Computed values

Cs2NiTe2 in C2/m; vdW-DF; computed smallest valence-to-conduction band gap at the same k-point 0.646 eV
SnS2 in Fd-3m, under 2 GPa; LDA; computed smallest valence-to-conduction band gap at the same k-point 1.093 eV [observed: SnS2 (CdI2 type, P-3m1) at ambient pressure: smallest direct gap 2.88 eV (single crystal, forbidden direct transitions, optical absorption)]
Cs2La2TeSe3 in P3m1, (11-20) plane strained biaxially by +1%; HSE06; computed smallest valence-to-conduction band gap at the same k-point 2.795 eV; hole effective mass (harmonic mean over directions) 0.699 m_e; strain energy 1.348 meV/atom; mean in-plane stress (negative in compression) 0.583 GPa
C10H16O5 in P1, under 0.5 GPa; HSE06+D3(BJ); computed smallest valence-to-conduction band gap at the same k-point 7.331 eV
C9H9NO2 in P-1, (001) plane strained biaxially by -1.2%; DD-RSH-CAM; computed smallest valence-to-conduction band gap at the same k-point 5.648 eV
Al4BP5 in I-4m2, in the Ga4BP5 lattice; HSE06; computed smallest valence-to-conduction band gap at the same k-point 1.772 eV
AlInSi2Te6 in P312; r2SCAN+D3(BJ); computed smallest valence-to-conduction band gap at the same k-point 0.994 eV
Pb4Cu4TeSSe4 in P-1, (100) plane strained biaxially by -1.2%; HSE06; computed smallest valence-to-conduction band gap at the same k-point 0.768 eV
BiSe2 in C2/m, under biaxial strain of +1.5% in the (001) plane, other dimensions fixed; HSE06+D3(BJ); computed smallest valence-to-conduction band gap at the same k-point 1.299 eV
α-quartz SiO2, [11-20]–[0001] shear strain: +2.4%; DD-RSH-CAM; computed smallest valence-to-conduction band gap at the same k-point 11.08 eV; median of the optical transition energies 18.94 eV [observed: unstrained SiO2 (P42/mnm): optical gap 8.75 eV (single crystal, 290 K, optical absorption threshold)]
Ca2USb2O10 in C2/m; ωB97X; computed smallest valence-to-conduction band gap at the same k-point 9.471 eV
α-Ga2O3, under biaxial strain of +2.4% in the (10-10) plane, other dimensions fixed; PBEsol; computed smallest valence-to-conduction band gap at the same k-point 2.363 eV [observed: unstrained Ga2O3 (corundum, R-3c): smallest direct gap 5.32 eV]
K4Li2AlGaP4 in I222, (001) plane strained biaxially by +1.5%; HSE06; computed smallest valence-to-conduction band gap at the same k-point 2.588 eV; strain energy 1.942 meV/atom; mean in-plane stress (negative in compression) 0.938 GPa
Ba3SiSe in Imma; HSE06; computed smallest valence-to-conduction band gap at the same k-point 0.673 eV
TeSe3O in P1; DD-r2SCANH; computed smallest valence-to-conduction band gap at the same k-point 1.893 eV
SiGe4C3 in I-42m, +1.5% biaxial strain in the (100) plane; SCAN+rVV10; computed smallest valence-to-conduction band gap at the same k-point 0.453 eV